Nb2CN (space group Imm2, no. 44), (010) plane strained biaxially by +1.5%
functional: PBE
average volume per atom: 12 A^3/atom

LuGaYN3 (space group Imm2, no. 44), at 3 GPa
functional: PET-OMat-S (machine-learned potential)
average volume per atom: 13 A^3/atom

Co3Cu3Sn2 (space group R3m)
functional: PET-OMat-S (machine-learned potential)
average volume per atom: 14 A^3/atom

LuBa2Cu3O6 (space group P4/mmm, no. 123), uniaxial strain ε = +1.6% along [001]
functional: r2SCAN
average volume per atom: 15 A^3/atom
experiment: unstrained LuBa2Cu3O6 (P4/mmm): volume 14.55 Å³/atom (diffraction)

RuCoNi2Si8 (space group Cmmm, no. 65)
functional: GFN1-xTB (tight binding)
average volume per atom: 15 A^3/atom

Zn2ZrGeO6 (space group R3, no. 146)
functional: rigid-ion Morse (force field)
average volume per atom: 10 A^3/atom

CoTe (space group P63/mmc)
functional: RPBE
average volume per atom: 18 A^3/atom

Rb4Si2GeCS2 (space group Cm, no. 8), uniaxial strain ε = +2.4% along [100]
functional: PBE
average volume per atom: 29 A^3/atom